Computed values

crystal; space group; system; experiment; theory; remark; result
FeCdC2O6; #148; antiferromagnetic order between adjacent (0001) planes; -; HSE06; doubtful: it includes the strain energy of another functional's geometry; E − EFM (reference started ferromagnetic) -1.49 meV per Fe atom
alpha-Ga2O3; -; +1.2% equibiaxial strain in (10-10); Ga2O3 (R-3c): refractive index = 2.01 (film, 269 nm, at 633 nm, spectroscopic ellipsometry); HSE06+BSE; -; 589 nm refractive index with excitonic contributions included 2.020